{"formula": "WC-type ZrTe", "case": "+2.4% uniaxial strain along [11-20]", "measured": "unstrained ZrTe (P-6m2): volume = 23.68 Å³/atom (diffraction)", "xc": "DFT-r2SCAN", "volume [Å³ per atom]": 25}
{"formula": "LaGa2", "sg": "P6/mmm", "case": "+2% uniaxial strain along [1-100]", "measured": "unstrained LaGa2 (P6/mmm): volume = 23.72 Å³/atom (293 K, diffraction)", "xc": "DFT-r2SCAN", "volume [Å³ per atom]": 24}